First-principles data

With DFT-HSE06, we obtain for pseudowollastonite-type BaGeO3 in C2/c a total magnetic moment per atom of 0.0 Bohr magnetons per atom.
Calculations on Hf2 Ni1 O6 in P-1, no. 2 with r2SCAN+U yield a calculated electronic band gap of 0.7 eV.
Calculations on Mn3 O5 Y1 in R3m, no. 160 with DFT-r2SCAN yield a bulk modulus B of 146 GPa.
Calculations on In5 Pd7 in Immm, no. 71 with derived from the RPA on formation and cohesion (on r2SCAN's orbitals) yield a compound E<sub>f</sub> per In atom (RPA) of -1.42 eV.
Calculations on Co1 Mo1 P5 Pd3 in P2<sub>1</sub>, no. 4 with r2SCAN+rVV10 yield an average volume per atom of 14 Å³ per atom.
Calculations on Fe1 Li3 N2 in Pmna, no. 53 with DFT-r2SCAN yield a calculated density of 3.17 g/cm^3 and a cohesive energy E<sub>c</sub> of 3.70 eV per atom.
With DFT-r2SCAN, we obtain for Al3 Fe2 Ru1 in P4/mmm, no. 123 a total magnetic moment per atom of 0.0 Bohr magnetons per atom.
Calculations on the (010) surface plane of Bi3 Co1 Rh1 in Cmmm, no. 65 with r2SCAN+rVV10 yield a γ<sub>surf</sub> of 0.3 J m⁻².
With r2SCAN+rVV10, we obtain for Ag1 In1 Te4 Zr1 in P1, no. 1 an average volume per atom of 34 Å³ per atom.
Calculations on Sc4As2S3 in Immm with r2SCAN+rVV10 yield a calculated density of 3.76 g/cm^3, a formation energy ΔE<sub>cp</sub> relative to the most competing phases of 43 meV/atom, a cohesive energy E<sub>c</sub> of 5.48 eV per atom and a Fermi-level density of states of 0.02 per eV per atom.
Calculations on Fe1 Ga3 O6 in C2/c, no. 15 with r2SCAN+rVV10 yield an average volume per atom of 11 Å³ per atom.
With DFT-r2SCAN, we obtain for MnCoGe2 in P21/m a largest local moment of 3.63 μ_B, a μ<sub>0M</sub> of 0.77 T, a magnitude of the spin polarisation P at the Fermi energy of 47 % and an energy advantage of parallel spin alignment over the best alternative arrangement of 9 meV per magnetic atom.
When LaTiO3 (phase not stated) is measured, the saturation moment per atom is 0.0014 μB (4.2 K, weak ferromagnet). Calculations on perovskite LaTiO<sub>3</sub> in Pnma, no. 62 with DFT-HSE06 yield a total magnetic moment per atom of 0.0 Bohr magnetons per atom.
With DFT-r2SCAN, we obtain for Lu1 Ru4 Sn2 Ta1 in P4/mmm, no. 123 a bulk modulus B of 203 GPa.
With DFT-r2SCAN, we obtain for Cr4 Cu1 S8 V1 in F-43m, no. 216 a heat of formation of -1.0 eV per atom.
Calculations on TiV6Ga in F4132 with DFT-r2SCAN (remark: the magnetic order is undecided) yield a total magnetic moment per atom of 0.0 Bohr magnetons per atom.
Calculations on Cr1 Cu4 Se5 in P4/mmm, no. 123 with r2SCAN+rVV10 yield a total magnetic moment per atom of 0.0 Bohr magnetons per atom.
Experimentally, Na2O (Fm-3m) has a formation enthalpy of -414.22 kJ/mol (298.15 K). Calculations on Na2O in Fm-3m with DFT-r2SCAN yield a heat of formation of -1.4 eV per atom.
Experimentally, YCu (Pm-3m) has a formation enthalpy of -0.2 eV/atom. With DFT-r2SCAN, we obtain for YCu in I41/amd a heat of formation of -0.2 eV per atom.
Calculations on InSnSiN3 in Pnma with r2SCAN+rVV10 yield a calculated density of 5.94 g/cm^3, a formation energy ΔE<sub>cp</sub> relative to the most competing phases of 94 meV/atom and a cohesive energy E<sub>c</sub> of 4.70 eV per atom.
Calculations on Mn4 Nb1 V1 in F-43m, no. 216 (double counting: fixed, bands: r2scan, kelvin: 600) with r2SCAN+DMFT at 600 K with a fixed double counting, paramagnetic yield a DMFT gap in the paramagnetic phase of 0.0 eV, a m*/m<sub>DFT</sub> from DMFT of 1.36, a Sommerfeld parameter γ per f.u. in dynamical mean-field theory (DMFT) of 28.8 mJ/(mol K²), a largest long-lived local moment along one axis in paramagnetic DMFT of 0.32 μ_B and a largest instantaneous local magnetic moment along one axis from DMFT of 1.95 μ_B.
Calculations on Al3 Ni1 O5 in P2/m, no. 10 with r2SCAN+U yield a calculated density of 3.74 g/cm^3 and a formation energy ΔE<sub>cp</sub> relative to the most competing phases of 173 meV/atom.
Calculations on Ba1 Te6 W2 Zn1 in P-1, no. 2 with DFT-r2SCAN yield a heat of formation of -0.5 eV per atom.
With DFT-r2SCAN, we obtain for Mn3Ir8PtB4 in R3m a largest local moment of 3.99 μ_B, a μ<sub>0M</sub> of 0.00 T, a magnitude of the spin polarisation P at the Fermi energy of 0.00 % and an energy advantage of parallel spin alignment over the best alternative arrangement of -95 meV per magnetic atom.
With DFT-r2SCAN, we obtain for Cd1 S4 Sc2 in Imma, no. 74 a total magnetic moment per atom of 0.0 Bohr magnetons per atom.
With DFT-r2SCAN, we obtain for C2 Cd1 Ti3 in P-3m1, no. 164 a modulus of rigidity (G) of 71.3 GPa and a modulus of elasticity in tension of 184 GPa.
Calculations on elpasolite Cs<sub>2</sub>NaInBr<sub>6</sub> with HSEsol yield a calculated electronic band gap of 3.1 eV.
Calculations on Mg13Cd2Zn3Ni3O21 in Cm with r2SCAN+U (remark: the magnetic order is undecided) yield a total magnetic moment per atom of 0.1 Bohr magnetons per atom.
With r2SCAN+U, we obtain for Cu2 La1 O3 in Cmmm, no. 65 a total magnetic moment per atom of 0.0 Bohr magnetons per atom.
In the lab, Ga2 Sc3 (I4/mcm) shows a volume of 20.35 Å³/atom (diffraction). Calculations on Ga2 Sc3 in P-3m1, no. 164 with DFT-r2SCAN yield an average volume per atom of 22 Å³ per atom.
With r2SCAN+U, we obtain for Zn2Fe7O12 in Imm2 a total magnetic moment per atom of 1.2 Bohr magnetons per atom.
With DFT-r2SCAN, we obtain for ordered Zr<sub>2.5</sub>Ti<sub>0.5</sub>N in P2/m, no. 10 a calculated density of 6.31 g/cm^3, a formation energy ΔE<sub>cp</sub> relative to the most competing phases of 51 meV/atom, a cohesive energy E<sub>c</sub> of 6.34 eV per atom and a Fermi-level density of states of 0.54 per eV per atom.